First-principles data

1. rock salt lead(II) selenide [Fm-3m], initial structure: rock salt: r²SCAN+rVV10 volume per atom 29 Å3/atom; vs measured: volume 28.45 Å³/atom (120 K, diffraction)
2. strontium zirconium ruthenium oxide (Sr2ZrRuO6) [P4/mmm], external pressure of 8 GPa: GGA-PBE volume per atom 13 Å3/atom
3. hafnium titanium silicide (HfTiSi2) [P2_1/m]: DFT-LDA volume per atom 15 Å3/atom
4. Pt-Pd compound PtPd4 [R-3m], +2% strain applied along the [0001] axis: PET-OMat-S (machine-learned potential) volume per atom 15 Å3/atom
5. Ru-Ir compound Ru5Ir [P-6m2], +0.8% strain applied along the [1-100] axis: MACE-MPA-0 (machine-learned potential) volume per atom 14 Å3/atom
6. velikite (SnHgCu2S4): GGA-PBEsol volume per atom 21 Å3/atom
7. 24R-SiC [R3m]: PET-OMAD-S+D3(BJ) (machine-learned potential) volume per atom 10 Å3/atom; vs measured: volume 10.37 Å³/atom (24-layer polytype, diffraction)
8. wurtzite zinc sulphide: PBE+D3 volume per atom 20 Å3/atom; vs measured: volume 19.81 Å³/atom (diffraction)
9. scandium indium aluminum nitride (Sc3InAl2N6) [C2]: r²SCAN+rVV10 volume per atom 11 Å3/atom
10. vanadium bismuth antimonide (V3BiSb) [R-3m]: PET-OMat-S (machine-learned potential) volume per atom 18 Å3/atom
11. niobium mononitride [Fm-3m]: r²SCAN volume per atom 11 Å3/atom; vs measured: volume 10.50 Å³/atom (diffraction)
12. Hf2SnGeO8 [Cmmm]: PET-MAD-S 1.6 (machine-learned potential) volume per atom 12 Å3/atom
13. Cr6CdGe [Pm-3], -1.6% biaxial strain in the (001) plane: GGA-PBEsol volume per atom 12 Å3/atom
14. ScLaSi2O7 [C2]: r²SCAN volume per atom 13 Å3/atom
15. tetragonal IrV: r²SCAN volume per atom 14 Å3/atom; vs measured: volume 14.00 Å³/atom (diffraction)
16. SnSi5Ge6 [Pmm2], -1.5% strain applied along the [100] axis: GFN1-xTB (tight binding) volume per atom 24 Å3/atom